Calculated properties

With DFT (PBEsol), we obtain for TiTa$_{3}$C$_{4}$ (No. 123) a density of states within about 0.2 eV of the Fermi level of 0.325 states/eV per atom, a shear modulus (Hill average) of 224.9 GPa, a Young's modulus (Hill average) of 548.5 GPa, an elastic constant C11 of 613.8 GPa, an elastic constant C12 of 233.9 GPa and an elastic constant C13 of 134.3 GPa. Calculations on epsilon-titanium hydride (No. 139) (at 6 GPa) with DFT (LDA) yield a density of states within about 0.2 eV of the Fermi level of 0.310 states/eV per atom. With LDA (VWN), we obtain for MoPt2-type Pt$_{2}$V a density of states within about 0.2 eV of the Fermi level of 0.684 states/eV per atom and a mean Fermi velocity of 4.657 10⁵ m/s. Calculations on TiNb3 (P4/mmm) (on the lattice of TiW3) with DFT (PBEsol) yield a density of states within about 0.2 eV of the Fermi level of 1.546 states/eV per atom, a mean Fermi velocity of 4.209 10⁵ m/s, a Drude plasma energy (mean over directions) of 8.097 eV, a Drude plasma energy (in the basal plane) of 8.362 eV, a Drude plasma energy (along c) of 7.539 eV and a resistivity times mean free path, ρλ (mean over directions) of 4.008 10⁻¹⁶ Ω m². With DFT (r2SCAN), we obtain for rock-salt scandium phosphide (at 8 GPa) a density of states within about 0.2 eV of the Fermi level of 0.108 states/eV per atom, a Drude plasma energy (mean over directions) of 3.130 eV and a resistivity times mean free path, ρλ (mean over directions) of 39.73 10⁻¹⁶ Ω m². Calculations on RuNi (No. 123) with AM05 yield a density of states within about 0.2 eV of the Fermi level of 1.348 states/eV per atom, a mean Fermi velocity of 3.703 10⁵ m/s, a Drude plasma energy (mean over directions) of 7.557 eV, a Drude plasma energy (in the basal plane) of 7.764 eV, a Drude plasma energy (along c) of 7.123 eV and a resistivity times mean free path, ρλ (mean over directions) of 4.338 10⁻¹⁶ Ω m². Calculations on MoSiC$_{2}$ (No. 115) with DFT (r2SCAN) yield a density of states within about 0.2 eV of the Fermi level of 0.684 states/eV per atom, a mean Fermi velocity of 3.732 10⁵ m/s, a Drude plasma energy (mean over directions) of 5.364 eV, a Drude plasma energy (in the basal plane) of 5.616 eV, a Drude plasma energy (along c) of 4.820 eV and a resistivity times mean free path, ρλ (mean over directions) of 7.959 10⁻¹⁶ Ω m². In the lab, Ir (Fm-3m) shows a product of resistivity and mean free path of 3.8 10⁻¹⁶ Ω m² (film, 295 K, by Fuchs' model, Fuchs-Sondheimer fit of resistivity against thickness). With DFT (PBE), we obtain for fcc iridium (+3% biaxial strain in the (001) plane, other dimensions held) a density of states within about 0.2 eV of the Fermi level of 1.062 states/eV per atom, a mean Fermi velocity of 7.029 10⁵ m/s, a Drude plasma energy (mean over directions) of 9.931 eV, a Drude plasma energy (in the basal plane) of 9.989 eV, a Drude plasma energy (along c) of 9.813 eV and a resistivity times mean free path, ρλ (mean over directions) of 3.846 10⁻¹⁶ Ω m². Calculations on WZrN (No. 156) (on the lattice of ZrWC) with DFT (r2SCAN) yield a density of states within about 0.2 eV of the Fermi level of 0.397 states/eV per atom, a mean Fermi velocity of 5.716 10⁵ m/s, a Drude plasma energy (mean over directions) of 5.125 eV, a Drude plasma energy (in the basal plane) of 4.801 eV, a Drude plasma energy (along c) of 5.719 eV and a resistivity times mean free path, ρλ (mean over directions) of 11.57 10⁻¹⁶ Ω m². As measured, Cu (Fm-3m) at ambient pressure has a plasma energy of 8.88 eV (Drude fit to measured dielectric function). With DFT (r2SCAN), we obtain for fcc copper (at 8 GPa) a density of states within about 0.2 eV of the Fermi level of 0.278 states/eV per atom, a mean Fermi velocity of 11.55 10⁵ m/s, a Drude plasma energy (mean over directions) of 9.452 eV and a resistivity times mean free path, ρλ (mean over directions) of 6.386 10⁻¹⁶ Ω m². With DFT (PBEsol), we obtain for VInNAs (No. 160) (remark: doubtful) a density of states within about 0.2 eV of the Fermi level of 0.793 states/eV per atom and a mean Fermi velocity of 3.611 10⁵ m/s. Calculations on HfNbC2 (P4/mmm) (on the lattice of TaNbC2) with DFT (PBE) yield a density of states within about 0.2 eV of the Fermi level of 0.293 states/eV per atom and a mean Fermi velocity of 7.121 10⁵ m/s. With DFT (r2SCAN), we obtain for TaTiC$_{2}$ (No. 123) (on the lattice of ZrTaC2) a density of states within about 0.2 eV of the Fermi level of 0.322 states/eV per atom and a mean Fermi velocity of 6.567 10⁵ m/s. With DFT (PBE), we obtain for OsO2 (P42/mnm) a density of states within about 0.2 eV of the Fermi level of 0.483 states/eV per atom. With DFT (PBEsol), we obtain for VWN$_{2}$ (No. 187) a density of states within about 0.2 eV of the Fermi level of 0.470 states/eV per atom, a mean Fermi velocity of 4.431 10⁵ m/s, a shear modulus (Hill average) of 243.7 GPa, a Young's modulus (Hill average) of 601.3 GPa, an elastic constant C11 of 704.4 GPa and an elastic constant C12 of 185.7 GPa. Calculations on LuNiC2 (Amm2) with DFT (PBE) yield a density of states within about 0.2 eV of the Fermi level of 0.276 states/eV per atom and a mean Fermi velocity of 3.942 10⁵ m/s.